According to SevenNet-0 (machine-learned potential), the (010) surface of Ge3STe2 (Cm) (4.0 Å film) has a surface formation energy of 0.18 J/m².
According to vdW-DF-cx, the (010) monoclinic ordered In0.75Ga0.25Sb surface (Cm) (11.5 Å slab) has a VBM depth below vacuum of 4.47 eV.
According to WC, rhombohedral ordered Mg0.2Cd0.8Se0.6Te0.4 (R3m) has a hole eff. mass (directional harmonic avg.) of 0.205 mₑ.
According to PBE, the (11-20) trigonal ordered CdS0.5Se0.5 surface (P3m1) (8.4 Å slab) has a VBM depth below vacuum of 5.95 eV.
At the PBEsol level, a neutral missing Hf atom (V_Hf) (site 2 of 2) in monoclinic ordered Hf0.5Zr0.25Ti0.25O2 (Pm) (24-atom supercell) shows a calculated largest energy gap near the Fermi level of 2.644 eV and a calculated electronic gap between occupied and empty levels of 0.000 eV.
According to LDA, alpha-MoO3 (Pnma) has a calculated minimum vertical band gap of 2.204 eV. When MoO3 (orthorhombic alpha-MoO3, Pnma) is measured, the smallest direct gap is 3.2 eV (nanostructure, diffuse reflectance spectroscopy).
According to PBE+D4, the (100) surface of CsCNO (Pnma) (11.7 Å film) has a VBM depth below vacuum of 5.77 eV.
At the revPBE level, the (11-20) surface of ZrTiGe2 (R-3m) (3.8 Å film) shows an electron work function of 4.00 eV.
At the PBE level, neutral H at an interstitial site (H_i) in monoclinic PdTaNbS6 (Cm) (27-atom supercell) shows a near-Fermi-level density of states (DOS, window half-width ≈ 0.4 eV) of 0.171 states/eV per atom.
At the PBE level, the (100) monoclinic Ir2B3 surface (C2/m) (15.7 Å slab) shows a nearest-neighbor distance averaged over all atoms of 1.979 Å, a film thickness (nucleus to nucleus) of 14.25 Å and a minimum atomic pair distance r_min of 1.731 Å.
According to r2SCAN+D4, Se substituting for As in chalcopyrite BeSiAs2 (I-42d) (1 in 16) (remark: doubtful) has a total spin moment per cell of 0.333 Bohr magnetons and a maximum atom-resolved spin moment of 0.028 Bohr magnetons.
According to PBE, the (001) fcc Fe surface (14.0 Å slab) (remark: not the ground state; doubtful) has a total DOS at the Fermi energy of 1.154 states/eV per atom and a spin polarization ratio near the Fermi energy of -13.09 %.